Calculations on tetragonal tungsten digermanide (I4/mmm) (uniaxial strain ε = -0.75% along [100]) with r2SCAN+SOC yield a volume per atom of 15.0 Å3/atom.
With GFN1-xTB (tight binding), we obtain for hexagonal gallium phosphide a volume per atom of 22.5 Å3/atom. When GaP (F-43m) is measured, the volume is 20.24 Å³/atom (diffraction).
With bond-order (force field), we obtain for hexagonal zinc telluride (P6_3mc) (+2% (11-20) biaxial strain) a volume per atom of 28.0 Å3/atom. When unstrained ZnTe (P63mc) is measured, the volume is 27.59 Å³/atom (diffraction).
Calculations on monoclinic Ga2Ba2O5 (C2/m) with r²SCAN yield a volume per atom of 15.0 Å3/atom.
Calculations on tetragonal GaZn2PN4 (I-4) (+2% (001) biaxial strain) with HSE06 yield a volume per atom of 10.8 Å3/atom.
Calculations on rhombohedral MoZnF6 (R-3) with r²SCAN yield a volume per atom of 13.1 Å3/atom.
With GGA-PBEsol, we obtain for hexagonal Zn3Pt2Sc (P6/mmm) a volume per atom of 15.9 Å3/atom.
With SevenNet-0 (machine-learned potential), we obtain for triclinic RuCaSr3N4 (P1) (remark: doubtful: it relaxed to a cell whose proportions differ from the given one's by over 8%) a volume per atom of 17.9 Å3/atom.
Calculations on tetragonal lithium phosphate (I-42m) with AM05 yield a volume per atom of 9.9 Å3/atom. In experiments on Li3PO4 (Pnma), the volume is 9.89 Å³/atom (diffraction).
With r2SCAN+rVV10, we obtain for trigonal Ge2S2SeTe (P3m1) a volume per atom of 22.4 Å3/atom.
With r²SCAN, we obtain for triclinic SnInAu8Pd2 (P-1) a volume per atom of 17.7 Å3/atom.
Calculations on Cs2TaF4 (Fmmm) with r²SCAN yield a volume per atom of 19.9 Å3/atom.
Calculations on LuCuSi (P63/mmc) with r2SCAN+SOC yield a volume per atom of 17.3 Å3/atom. In experiments on LuCuSi (P63/mmc), the volume is 17.33 Å³/atom (diffraction).
With WC, we obtain for CuPt-ordered GaAlAs2 (R3m) (at 1.5 GPa) a volume per atom of 22.7 Å3/atom.
Calculations on cubic Au2LaCa (Fm-3m) with WC yield a volume per atom of 24.5 Å3/atom.
Calculations on wurtzite cadmium selenide (P6_3mc) with HSEsol yield a volume per atom of 27.9 Å3/atom. Experimentally, it has a volume of 28.05 Å³/atom (diffraction).
With GGA-PBEsol, we obtain for triclinic K3H3BrCl2I3 (P1) a volume per atom of 36.4 Å3/atom.
With GGA-PBEsol, we obtain for SrCuBiTe3 (P21/m) a volume per atom of 30.8 Å3/atom.
With GGA-PBEsol, we obtain for tetragonal Zn2CdMgO4 (P-42m) a volume per atom of 12.8 Å3/atom.
Calculations on In2AlGaSe4 (P1) with HSE06 yield a volume per atom of 28.7 Å3/atom.
Calculations on tetragonal Ir2RuNb (P4/mmm) with GGA-PBEsol yield a volume per atom of 14.5 Å3/atom.
With PET-OMat-S (machine-learned potential), we obtain for gold (uniaxial strain ε = +0.75% along [111]) a volume per atom of 17.9 Å3/atom. Measurements on unstrained Au (Fm-3m) find a volume of 16.88 Å³/atom (293 K, diffraction).
Calculations on La3YLu2Se3S3 (Cm) with r2SCAN+SOC yield a volume per atom of 24.0 Å3/atom.
Calculations on Rb2ThSnS4 (P2/m) with r²SCAN yield a volume per atom of 29.8 Å3/atom.
With MACE-MPA-0 (machine-learned potential), we obtain for rhombohedral NbInO3 (R3m) a volume per atom of 14.4 Å3/atom.
With GGA-PBEsol, we obtain for MgCd2HgSeTe3 (Cm) a volume per atom of 32.5 Å3/atom.
Calculations on rhombohedral SnBiSbTe4 (R3m) with optPBE-vdW yield a volume per atom of 35.0 Å3/atom.
Calculations on white tin (tin) (uniaxial strain ε = +3% along [110]) with PET-OMat-S (machine-learned potential) yield a volume per atom of 28.8 Å3/atom. In experiments on unstrained Sn (I41/amd), the volume is 27.05 Å³/atom (diffraction).
Calculations on triclinic AlGaMgSe2STe (P1) with HSE06 yield a volume per atom of 26.5 Å3/atom.
Calculations on monoclinic Ca5AsP7 (Cm) with r²SCAN yield a volume per atom of 22.8 Å3/atom.
With r²SCAN, we obtain for rhombohedral Cs2FBr (R-3m) a volume per atom of 36.3 Å3/atom.
Calculations on orthorhombic ZnHg2PbTe4 (Pmm2) with MACE-MPA-0 (machine-learned potential) yield a volume per atom of 38.0 Å3/atom.